Simulation summary

r2SCAN meta-GGA predicts that Rb$_3$SiF$_7$ (space group Pm$\bar{3}$m) has a cell volume per atom of 18 Å^3/atom. Measurements on Rb3SiF7 (P4/mbm) find a volume of 16.77 Å³/atom (diffraction).